Simulation summary

| Compound | Symmetry | Case | Functional | Remark | Result | experiment |
|---|---|---|---|---|---|---|
| ScF3 | Fd-3m | - | HSE06 | - | computed least direct gap 9.48 eV | - |
| Li7Rh | P-6m2 | - | r2SCAN | - | magnetic moment 0.00 μB per atom | - |
| MnO2 | #205 | - | r²SCAN+U | - | lowest optical vibration at Γ 123 cm⁻¹; highest vibration at Γ, without the longitudinal shift 804 cm⁻¹ | MnO2 (lambda, delithiated spinel, Fd-3m): highest zone-centre phonon 640 cm⁻¹ (powder, ex situ Raman mapping) |
| KPd3Se3 | #74 | - | r²SCAN+rVV10 | - | volume 24.0 Å³ per atom | - |
| Be2SiON2 | #119 | - | AFQMC on cohesion (with the RPA's size correction) | - | cohesive energy by AFQMC 5.95 eV per atom; share of the cohesive energy that comes from correlation 30 % | - |
| InTiBr3 | #12 | - | r²SCAN+U+rVV10 | the magnetic order is undecided | magnetic moment 0.40 μB per atom | - |
| MnVO4 | #12 | - | r²SCAN+U+rVV10 | - | volume 11.7 Å³ per atom | - |
| tetragonal PdBi2 | - | - | r2SCAN | - | volume 25.2 Å³ per atom | volume 24.46 Å³/atom (diffraction) |
| Li2NiO3 | C2/m | - | r²SCAN+U | - | volume 7.9 Å³ per atom | - |
| KAgO | I4/mmm | - | r2SCAN | - | magnetic moment 0.00 μB per atom | - |
| KCdAs | #194 | - | r²SCAN+rVV10 | - | magnetic moment 0.00 μB per atom | - |
| CaLa2ZrO6 | #73 | - | r2SCAN | - | formation energy -3.58 eV per atom | - |
| Ca5Ir9B2Sb2 | #187 | - | r2SCAN | - | formation energy -0.64 eV per atom | - |
| tetragonal double perovskite Cs2AgAuCl6 | - | - | r2SCAN | - | formation energy -1.33 eV per atom | - |
| OsBe2B2 | #44 | - | PBE | - | density 9.07 g/cm³; energy above competing phases 136 meV/atom; cohesive energy 5.74 eV/atom; states at Fermi level 0.21 per eV per atom | - |
| ThCr2Si2-type BaRh2As2 | - | - | r2SCAN | - | density 7.65 g/cm³; energy above competing phases -102 meV/atom; cohesive energy 4.67 eV/atom; states at Fermi level 0.65 per eV per atom | - |
| ThNiBN | #129 | - | r2SCAN | - | volume 12.6 Å³ per atom | - |
| CaCdB2O5 | P1 | - | r2SCAN | - | density 4.06 g/cm³; energy above competing phases 21 meV/atom; cohesive energy 5.85 eV/atom | - |
| TbPtAs | #186 | - | r2SCAN | - | shear modulus 46 GPa; Young's modulus 123 GPa | - |
| Ni3Fe2TiO8 | #212 | - | derived from a Pourbaix diagram (r²SCAN+U, with tabulated energies of ions and oxides) | - | largest driving force per Ni atom to decompose in water at pH 14 from 0.6 to 1.5 V 0.32 eV | - |
| Li2PdSb2 | #14 | - | r²SCAN+rVV10 | - | bulk modulus 52 GPa | - |
| CaTmNiGe3 | Cmmm | compare: mixture | PBEsol | 4f levels left out | volume in PBEsol 19.31 Å³ per atom; formation energy in PBEsol -0.682 eV per atom | - |
| Lu3Ir7B2 | #166 | - | PBE | - | volume 15.6 Å³ per atom | - |
| BaNiSb2O6 | #146 | - | r²SCAN+U | - | density 6.61 g/cm³; energy above competing phases 120 meV/atom | - |
| Ba2MnNbO6 | #139 | - | r²SCAN+U | - | computed least direct gap 1.31 eV | - |
| Cs5Co2O6(O2) | #12 | - | r²SCAN+U | - | magnetic moment 0.00 μB per atom | - |
| Rb6Pb2EuTe6 | #148 | - | PBE | - | volume 50.0 Å³ per atom | - |
| NbCl5 | #2 | gap: HSE06, wavelength: 589, thickness: 500 | an independent-particle absorption spectrum (r²SCAN+rVV10, shifted to HSE06's gap) | - | computed height of the onset of absorption above the band gap 0.14 eV; spread of the onset of absorption between polarisations 0.06 eV; absorption coefficient at 589 nm 0.00 per μm; limiting solar efficiency of a film 500 nm thick 1.3 %; refractive index at 589 nm 2.25; birefringence at 589 nm 0.259 | - |
| RbAlSiO4 | #173 | - | r2SCAN | - | volume 15.1 Å³ per atom | - |
| CoBeB | Pna21 | - | r2SCAN | - | magnetic moment 0.00 μB per atom | - |
| K2NaSb | #225 | - | r²SCAN+rVV10 | - | volume 35.2 Å³ per atom | - |
| CdV2O5Cl2 | #11 | - | r²SCAN+rVV10 | - | bulk modulus 30 GPa | - |